Simulation summary

* Zn2TlRbSb2 [P-3m1, trigonal]: PET-OMat-S (machine-learned potential) average volume per atom 33 Å3/atom
* Ge2BiSb3Te8 [Pm, monoclinic]: r2SCAN+rVV10 average volume per atom 32 Å3/atom
* AlGaAu2Sr [I-4m2, tetragonal]: OFR2 average volume per atom 21 Å3/atom
* CuCoLa2Mg [P4/mmm, tetragonal]: PBEsol average volume per atom 25 Å3/atom
* Ag2BiNaCl6 [R3, rhombohedral], under 6 GPa pressure: r2SCAN average volume per atom 22 Å3/atom
* AlGa2MgCa [I-4m2, tetragonal]: optPBE-vdW average volume per atom 21 Å3/atom
* MgHf2Si2 [Immm, orthorhombic]: r2SCAN average volume per atom 17 Å3/atom
* Al2Rh4FeIn [P4/mmm, tetragonal]: PBEsol (remark: not the ground state) average volume per atom 14 Å3/atom
* MoP2 [Cmc21], at 12 GPa: r2SCAN+rVV10 average volume per atom 14 Å3/atom
* Na4Si3Ge [Pmm2, orthorhombic], +0.5% equibiaxial strain in (010): PBEsol average volume per atom 24 Å3/atom
* NiCa3O4 [R-3c, rhombohedral]: PBEsol average volume per atom 13 Å3/atom
* In4AuPd2 [C2/m, monoclinic]: HSE06 average volume per atom 22 Å3/atom
* In2B3N4As [Imm2, orthorhombic], +1.5% equibiaxial strain in (001): rev-vdW-DF2 average volume per atom 12 Å3/atom
* Sc3ZnN [Cmcm]: MACE-MPA-0 (machine-learned potential) average volume per atom 17 Å3/atom
* Mg2SrSb2O8 [P-3, trigonal]: PBEsol average volume per atom 17 Å3/atom
* CoV [Pm-3m, cubic], +1.5% strain applied along the [111] axis: LDA average volume per atom 11 Å3/atom
* Sn2CuPd2Au [P3m1, trigonal], +1% strain applied along the [1-100] axis: PBEsol average volume per atom 17 Å3/atom
* Ge4Se3Te [Pm], +1.6% uniaxial strain along [010]: r2SCAN+rVV10 average volume per atom 25 Å3/atom
* Pb [Im-3m, cubic], +0.5% strain applied along the [001] axis: PBEsol average volume per atom 30 Å3/atom; vs expt.: unstrained Pb (Fm-3m): volume = 30.33 Å³/atom (diffraction)
* Ni7Fe6Mn [P4/mmm, tetragonal]: PBEsol average volume per atom 11 Å3/atom
* Ni5Cu5Co2 [C2/m, monoclinic]: PBEsol average volume per atom 11 Å3/atom
* Ta5C3P2 [R-3m]: HSE06 average volume per atom 13 Å3/atom
* MoCo4Al5 [P4/mmm]: HSE03 average volume per atom 12 Å3/atom
* AlCoCl6 [C2, monoclinic]: optB88-vdW average volume per atom 21 Å3/atom